DFT results

* In2GaNAs2 (space group Imm2): SCAN (remark: doubtful: it includes the strain energy of another functional's geometry) energy of formation -0.11 eV/atom
* Ge₂HfTi (space group Pmma): TPSS (remark: doubtful: it includes the strain energy of another functional's geometry) energy of formation -0.53 eV/atom
* MoFeCuZn (space group P4mm): PET-OMat-S (machine-learned potential) energy of formation 0.13 eV/atom
* GeBi2SeTe3 (space group Imm2): LDA energy of formation -0.09 eV/atom
* C₂Ge₂Si₃Sn (space group P3m1): PBE (remark: doubtful: it includes the strain energy of another functional's geometry) energy of formation 0.48 eV/atom
* AgIn₂NaS₄ (space group C2/m): PBEsol energy of formation -0.63 eV/atom
* Ir2Ni6GeSi3 (space group Pm): PET-OMat-S (machine-learned potential) energy of formation -0.47 eV/atom
* Al₄C₆Zr₃ (space group R-3m): r²SCAN energy of formation -0.64 eV/atom
* PdNi3Si8 (space group Cmmm): PBE energy of formation -0.28 eV/atom
* Sc₂SeTe (space group P3m1): optB88-vdW energy of formation -1.30 eV/atom
* SiYZn (space group P-62m): r²SCAN (remark: doubtful: it includes the strain energy of another functional's geometry) energy of formation -0.56 eV/atom
* B₅N₈Sc₃ (space group P3m1): r2SCAN+D3(BJ) energy of formation -0.51 eV/atom
* cubic PbHfO3 (space group Pm-3m), started as Pm-3m: PBE+rVV10L energy of formation -2.63 eV/atom
* YAl4N5 (space group I4/m): PET-OMAD-S (machine-learned potential) energy of formation -1.28 eV/atom
* GeAl2Te4 (space group R-3m): rev-vdW-DF2 energy of formation -0.09 eV/atom
* O₄SiSn (space group Cmmm): LDA energy of formation -2.34 eV/atom
* GeNi₄Si₃ (space group R3): vdW-DF-C09 energy of formation -0.37 eV/atom
* CdO₂Sn (space group P2₁/m): PBE+D3(BJ) energy of formation -1.14 eV/atom
* Os₂Si₃ (space group P-4c2): PET-OMat-S+D3(BJ) (machine-learned potential) energy of formation -0.48 eV/atom; vs lab value: Os2Si3 (Pbcn): formation enthalpy -49.5 kcal/mol (298 K)
* B2 HgMn: PBE energy of formation 0.28 eV/atom; vs lab value: formation enthalpy -1 kcal/mol
* H₃HfV (space group Cmcm): PBE energy of formation -0.21 eV/atom
* HfNb₃O₈ (space group Cmmm): PBE (remark: doubtful: it includes the strain energy of another functional's geometry) energy of formation -2.69 eV/atom
* AgAs₂Sn₂ (space group R-3m): PBEsol energy of formation 0.01 eV/atom
* Ti4Si3Ge (space group P2/m): SCAN (remark: doubtful: it includes the strain energy of another functional's geometry) energy of formation -0.53 eV/atom
* hexagonal WO3 (space group P6/mmm): LAK (remark: doubtful: it includes the strain energy of another functional's geometry) energy of formation -2.35 eV/atom; vs lab value: WO3 (P21/c): formation enthalpy -842.9 kJ/mol, or -2.184 eV/atom
* Rb2AgTiF6 (space group Fm-3m): SevenNet-l3i5 (machine-learned potential) energy of formation -2.75 eV/atom
* Al₃Ga₂InP₆ (space group Pm): revTPSS (remark: doubtful: it includes the strain energy of another functional's geometry) energy of formation -0.43 eV/atom
* Hg₂N₂Zn (space group I4/mmm): PBEsol energy of formation 0.85 eV/atom
* Ag2BiGaO4 (space group P-3m1): LDA energy of formation -1.11 eV/atom
* LaRbS₆Ti₂ (space group P4/mmm): SCAN (remark: doubtful: it includes the strain energy of another functional's geometry) energy of formation -1.68 eV/atom
* CoSe₄V (space group Cmmm): PBE (remark: doubtful: it includes the strain energy of another functional's geometry) energy of formation -0.27 eV/atom
* Mo₂TaTi (space group Pmmm): PBEsol energy of formation -0.07 eV/atom